{"formula": "Ga3Al2P3Sb2", "sg": "R3m, No. 160", "case": "using the Ga3Al2As3Sb2 cell parameters", "xc": "PBE", "theoretical energy gap [eV]": 0.00}
{"formula": "CdCuF3", "sg": "P2/m, No. 10", "xc": "HSE06+D3(BJ)", "theoretical energy gap [eV]": 2.38}
{"formula": "CaMgOS", "sg": "R3m", "xc": "HSE06@PBE", "theoretical energy gap [eV]": 3.30}
{"formula": "Cu2CdSnO4", "sg": "P312, No. 149", "case": "(10-10) biaxial strain, ε_∥ = +3%, ε_⊥ = 0", "xc": "LDA", "theoretical energy gap [eV]": 0.00}
{"formula": "titanium orthosilicate", "sg": "Cmmm, No. 65", "xc": "PBE", "theoretical energy gap [eV]": 1.02}
{"formula": "Pb2ZrSnO6", "sg": "P4mm, No. 99", "case": "under 7.5 GPa", "xc": "HSE06@PBE", "theoretical energy gap [eV]": 3.50}
{"formula": "zinc blende ZnO", "case": "(110) biaxial strain, ε_∥ = -4.5%, ε_⊥ = 0", "xc": "PBE0@PBE", "theoretical energy gap [eV]": 3.33, "experimental value": "unstrained ZnO (zinc blende, F-43m): band gap = 3.27 eV"}
{"formula": "rhombohedral GeSe", "sg": "R3m", "xc": "HSE06+SOC", "theoretical energy gap [eV]": 0.71, "experimental value": "GeSe (orthorhombic distorted rocksalt, Pnma): band gap = 1.1 eV"}
{"formula": "Y2GaAlN4", "sg": "Pmm2, No. 25", "xc": "PBE", "theoretical energy gap [eV]": 1.22}
{"formula": "potassium tungstate", "sg": "C2/m, No. 12", "xc": "r2SCAN", "theoretical energy gap [eV]": 5.04}
{"formula": "Al2NP", "sg": "R3m, No. 160", "xc": "r²SCAN+D3(BJ)-ATM", "theoretical energy gap [eV]": 0.00}
{"formula": "Na3Ag2F5", "sg": "Immm", "case": "-1% uniaxial strain along [001]", "xc": "PBE", "theoretical energy gap [eV]": 1.00}
{"formula": "NiIn3", "sg": "Immm, No. 71", "xc": "PBE", "theoretical energy gap [eV]": 0.00}
{"formula": "Cd3S2Se", "sg": "P3m1", "case": "at 3 GPa", "xc": "PBEsol", "theoretical energy gap [eV]": 0.70}
{"formula": "r-BN", "sg": "R3m", "xc": "B3LYP", "theoretical energy gap [eV]": 5.81, "experimental value": "optical gap = 5.95 eV (3-layer polytype, 8 K, micro-photoluminescence)"}
{"formula": "wurtzite tin carbide", "case": "+1.5% equibiaxial strain in (0001)", "xc": "GW (G₀W₀@PBE)", "theoretical energy gap [eV]": 1.11}
{"formula": "Bi2O2Se", "sg": "I4/mmm", "case": "-0.75% uniaxial strain along [001]", "xc": "HSEsol", "theoretical energy gap [eV]": 0.97}
{"formula": "Ga4Se3S", "sg": "P3m1", "case": "-1% uniaxial strain along [1-100]", "xc": "HSE06@PBE", "theoretical energy gap [eV]": 1.73}
{"formula": "Sr6SnPbO2", "sg": "Fm-3m, No. 225", "xc": "r2SCAN", "remark": "doubtful: so small a gap may close between the k-points", "theoretical energy gap [eV]": 0.03}
{"formula": "SnO2", "sg": "P42/nmc", "case": "on the lattice of ZrO2", "xc": "GW (G₀W₀@PBE)", "theoretical energy gap [eV]": 1.86, "experimental value": "unstrained SnO2 (P42/mnm): band gap = 3.5 eV (approximate)"}
{"formula": "ordered Hf0.5Zr0.5O2", "sg": "P2_1/m, No. 11", "xc": "HSE06@PBE", "theoretical energy gap [eV]": 6.27}
{"formula": "Ga3Al2Sb5", "sg": "R3m", "case": "at 3 GPa", "xc": "PBE", "theoretical energy gap [eV]": 0.38, "experimental value": "Al0.4Ga0.6Sb (alloy, F-43m): band gap = 1.16 eV (300 K, cast ingot, p-type 8.6e17 to 2.8e18 cm-3, optical)"}
{"formula": "Pt3Ag2Cu7", "sg": "P-4m2, No. 115", "xc": "WC", "theoretical energy gap [eV]": 0.00}
{"formula": "zinc blende germanium carbide", "sg": "F-43m, No. 216", "case": "+2% equibiaxial strain in (001)", "xc": "PBE+SOC", "theoretical energy gap [eV]": 1.29}
{"formula": "CaPbZr2O6", "sg": "Pmm2", "xc": "PBE", "theoretical energy gap [eV]": 3.29}
{"formula": "ordered In0.5Ga0.5N", "sg": "Pmn2_1, No. 31", "case": "(001) biaxial strain, ε_∥ = +2%, ε_⊥ = 0", "xc": "PBE", "theoretical energy gap [eV]": 0.19, "experimental value": "In0.5Ga0.5N (alloy, wurtzite, P63mc): band gap = 1.75 eV (film, 295 K, optical absorption)"}
{"formula": "ordered Ge0.5Si0.5O2", "sg": "F-43m, No. 216", "xc": "PBE", "theoretical energy gap [eV]": 4.06}
{"formula": "Cd2SeSO8", "sg": "Pm, No. 6", "case": "-1% equibiaxial strain in (001)", "xc": "PBE", "theoretical energy gap [eV]": 2.30}
{"formula": "LiAuSb", "sg": "P4/nmm, No. 129", "xc": "r2SCAN", "theoretical energy gap [eV]": 0.00}
{"formula": "ordered W0.5Mo0.5Te2", "sg": "P-6m2, No. 187", "case": "-0.5% equibiaxial strain in (0001)", "xc": "HSE06@PBE", "theoretical energy gap [eV]": 1.11}
{"formula": "TlGaSSe", "sg": "P3m1, No. 156", "xc": "PBEsol0", "remark": "doubtful: the step to a band edge, which was taken from another method's bands, may not hold here", "theoretical energy gap [eV]": 1.28}
{"formula": "tungsten carbide", "sg": "R3m, No. 160", "case": "(0001) biaxial strain, ε_∥ = -3.6%, ε_⊥ = 0", "xc": "vdW-DF-C09", "theoretical energy gap [eV]": 0.00, "experimental value": "unstrained WC (P-6m2): band gap = 0 eV (a metal, no gap)"}